Computed values

Compound  Space group  Case  Functional  Remark  Volume [Å³ per atom]  lab value
InGaScAlS6  R3  -  SevenNet-l3i5 (machine-learned potential)  -  20  -
trigonal Ga₅InP₆  P3m1, trigonal  -  PET-OMat-S (machine-learned potential)  -  22  -
orthorhombic Ag₂InGaS₄  Ama2, orthorhombic  -  PBE  -  24  -
cubic Ge  Ia-3, cubic  -  PBE  -  22  Ge (Fd-3m): volume = 22.64 Å³/atom (298 K, diffraction)
monoclinic GaAl₃O₆  Cm, monoclinic  [001] axis strained uniaxially by -0.8%  PBEsol  -  10  -
cubic BeY₃PS₄  P-43m, cubic  biaxially strained by -3% in the (001) plane  PBE  -  22  -
trigonal InY₂AlN₄  P3m1, trigonal  biaxially strained by -0.5% in the (0001) plane  CHGNet 0.3.0 (machine-learned potential)  -  16  -
tetragonal LiZnSb  P4/nmm, tetragonal  -  PET-OMAD-S (machine-learned potential)  -  20  -
tetragonal Ba₂InSbO₆  P4/mmm, tetragonal  -  PBEsol  -  14  -
orthorhombic Ho₂Ni₃Si₅  Ibam, orthorhombic  -  PBE  -  15  -
monoclinic Al₃B₅As₈  Pm, monoclinic  under 6 GPa  PBE+D3(BJ)  -  15  -
orthorhombic HfZrGe₂Se₈  C222, orthorhombic  -  PBEsol  -  27  -
monoclinic PbSi₅C₂Ge₄  Pm, monoclinic  -  GFN1-xTB (tight binding)  -  20  -
rhombohedral Bi₂Sb₂Se₃Te₃  R3m, rhombohedral  -  PBE+D3(BJ)  -  30  -
trigonal Ni₄Cu₃In₇  P3m1, trigonal  -  PBEsol  doubtful  19  -
NiAs-type CrTe  -  -  SevenNet-l3i5 (machine-learned potential)  -  23  volume = 21.31 Å³/atom (diffraction)
monoclinic Ti₂MnNb₆O₂₁  Cm, monoclinic  -  PBE+U  -  14  -
NbPtSe4  P2/m  at 1 GPa  optB88-vdW  -  23  -
antiperovskite Sr₃PbO  -  -  revPBE+D3(BJ)  -  27  volume = 27.32 Å³/atom (diffraction)
Sc2In2GaN5  R3m  -0.75% biaxial strain in the (0001) plane  LDA  -  11  -
hexagonal LiCoO₂  P6₃mc, hexagonal  -  PBEsol  -  8  LiCoO2 (R-3m): volume = 8.04 Å³/atom (298 K, diffraction)
trigonal Te  P3221  at 1.5 GPa  LDA  -  31  Te (P3121) at ambient pressure: volume = 34.00 Å³/atom (diffraction)
rhombohedral SnPbSSe  R3m, rhombohedral  -  PET-MAD-S 1.6 (machine-learned potential)  -  27  -
trigonal CdZnSe₂  P3m1, trigonal  -  PBE+D3(BJ)  -  26  -